DFT results

DFT-PBEsol run on Ruddlesden-Popper Ba2SnO4 (I4/mmm), -1.5% biaxial strain in the (110) plane finished: mean atomic volume = 15.9 Å³ per atom; vs expt.: unstrained Ba2SnO4 (I4/mmm): volume = 16.17 Å³/atom (diffraction)
DFT-PBEsol run on Ti2CO2 (I-4m2), uniaxial strain ∥ [100]: +3% finished: strain energy E_s = 5.811 meV per atom, uniaxial tensile stress (negative in compression) = 4.810 GPa
MACE-MPA-0 (machine-learned potential) run on L10 FePd (remark: without LO-TO splitting) finished: highest phonon wavenumber at q = 0 (without LO–TO splitting) = 208 cm⁻¹
MACE-MPA-0 (machine-learned potential) run on ordered BaZr0.5Ti0.5O3 (P4/mmm), uniaxial strain ∥ [001]: +0.8% finished: mean atomic volume = 14.4 Å³ per atom
DFT-PBE run on layered LiCoO2 (R-3m) finished: reciprocal of the direction-averaged inverse hole effective mass = 3.927 m_e
DFT-PBE run on NiSi (Pmmn) finished: density of states within about 0.2 eV of the Fermi energy = 0.292 states/eV per atom, average band velocity magnitude at E_F = 5.785 10⁵ m/s
DFT-PBEsol run on CrMoN2 (P3m1), (0001) biaxial strain, ε = -1% finished: lattice parameter a = 2.733 Å, unit-cell parameter c = 10.81 Å, mass per unit volume = 8.354 g/cm³, avg. NN distance r_NN = 2.058 Å, distance from molybdenum to the closest atom in its first coordination shell = 2.103 Å, maximum distance from Mo to its first-shell neighbors = 2.181 Å
DFT-PBEsol run on ScInGa2O6 (R3), P = 3 GPa finished: electron effective mass m* = 0.29 m_e
DFT-PBE run on kyanite (Al2SiO5) (P-1), uniaxial strain ∥ [001]: +2% finished: lattice parameter a = 5.607 Å, lattice parameter b = 7.188 Å, unit-cell parameter c = 8.094 Å, mass per unit volume = 3.511 g/cm³, avg. NN distance r_NN = 1.740 Å, distance from oxygen to the closest atom in its first coordination shell = 1.639 Å; vs expt.: Al2SiO5 (P-1): a = 7.12, b = 7.848, c = 5.574 Å (single crystal, single-crystal X-ray diffraction, on the paper's own axes); unstrained Al2SiO5 (kyanite, P-1): density = 3.6 g/cm³ (specific gravity)
PET-OMat-S (machine-learned potential) run on NiAs-type NiSe, +2% biaxial strain parallel to (0001), zero out-of-plane strain finished: strain energy E_s = 9.162 meV per atom, direction-averaged in-plane stress σ_ip (positive for tension) = 4.462 GPa
DFT-PBEsol run on Sc4YN5 (R-3m) finished: mean atomic volume = 11.8 Å³ per atom
LAK run on K3NaTe2O8 (P-3m1) finished: electron effective mass m* = 0.53 m_e
DFT-PBE run on HfZr2TiSe8 (P-4m2) finished: mass per unit volume = 6.117 g/cm³, avg. NN distance r_NN = 2.664 Å, lattice parameter a = 4.599 Å, unit-cell parameter c = 13.36 Å, mean bond length between the Se site and its 2 nearest neighbours = 2.665 Å
PBE0 run on ordered Ge0.2Si0.8 (R-3m) finished: calculated direct band gap = 2.543 eV
DFT-PBE run on ordered CdS0.5Se0.5 (Pm), uniaxial strain ∥ [100]: -1.5% finished: electron effective mass m* = 0.09 m_e
DFT-PBEsol run on Sr2SnTiO6 (Fm-3m), uniaxial ε_[110] = +2.4%, ε_⊥ = 0 finished: strain energy E_s = 6.161 meV per atom, uniaxial tensile stress (negative in compression) = 6.771 GPa
PBEsol+D3(BJ) run on Mg5ZnO6 (Cmmm) finished: mean atomic volume = 9.3 Å³ per atom
MACE-MPA-0 (machine-learned potential) run on NiCu9 (P-6m2), -1% uniaxial strain along [11-20] finished: strain energy E_s = 0.531 meV per atom, uniaxial tensile stress (negative in compression) = -1.465 GPa
DFT-PBE run on CaMg2N2 (P-3m1) finished: mass per unit volume = 2.894 g/cm³, avg. NN distance r_NN = 2.228 Å, lattice parameter a = 3.555 Å, unit-cell parameter c = 6.117 Å, mean bond length between the N site and its 7 nearest neighbours = 2.363 Å; vs expt.: a = 3.54, c = 6.091 Å
vdW-DF2 run on Au5Sb (R32) finished: formation energy per atom = 0.11 eV/atom
SevenNet-l3i5 (machine-learned potential) run on Y2NBr3 (Ibam) finished: formation energy per atom = -1.87 eV/atom
r2SCAN+D3(BJ) run on InGa7Se8 (P3m1), +1.2% shear strain between [1-100] and [0001] finished: reciprocal of the direction-averaged inverse hole effective mass = 0.316 m_e, strain energy E_s = 0.114 meV per atom, σ_shear = 0.119 GPa
DFT-PBE run on FeB-type TiSi (Pnma), +2.4% biaxial strain in the (100) plane, other dimensions held finished: avg. NN distance r_NN = 2.539 Å, distance from silicon to the closest atom in its first coordination shell = 2.457 Å, maximum distance from Si to its first-shell neighbors = 2.799 Å
GLLB-SC run on SnHf2N4 (Imma) finished: calculated direct band gap = 3.172 eV
DFT-PBEsol run on Fe4Co2PtNi (Amm2) finished: maximum distance from Co to its first-shell neighbors = 2.870 Å
HSE06@PBE run on WMoSeSTe2 (P3m1) finished: calculated direct band gap = 1.262 eV
DFT-PBE run on MnPtPdNi (Pmmm) finished: mean atomic volume = 13.9 Å³ per atom
Vashishta (force field) run on low cristobalite (SiO2), +2.4% biaxial strain parallel to (001), zero out-of-plane strain finished: strain energy E_s = 3.478 meV per atom, direction-averaged in-plane stress σ_ip (positive for tension) = 1.643 GPa
hybrid DFT (HSE06) run on YAsSe2Te, sheet finished: calculated direct band gap = 1.868 eV
DFT-PBE run on orthorhombic LaScO3 finished: mean atomic volume = 13.6 Å³ per atom; vs expt.: volume = 13.31 Å³/atom (diffraction)
DFT-PBEsol run on ZrV3O8 (C2/m), uniaxial ε_[010] = -3%, ε_⊥ = 0 finished: density of states within about 0.4 eV of the Fermi energy = 0.501 states/eV per atom, degree of spin polarisation around E_F = 80.45 %, largest local spin magnetic moment μ_spin = 0.983 Bohr magnetons, strain energy E_s = 13.10 meV per atom, uniaxial tensile stress (negative in compression) = -13.61 GPa
DFT-PBEsol run on FeNiB2 (Amm2) finished: maximum distance from Fe to its first-shell neighbors = 2.128 Å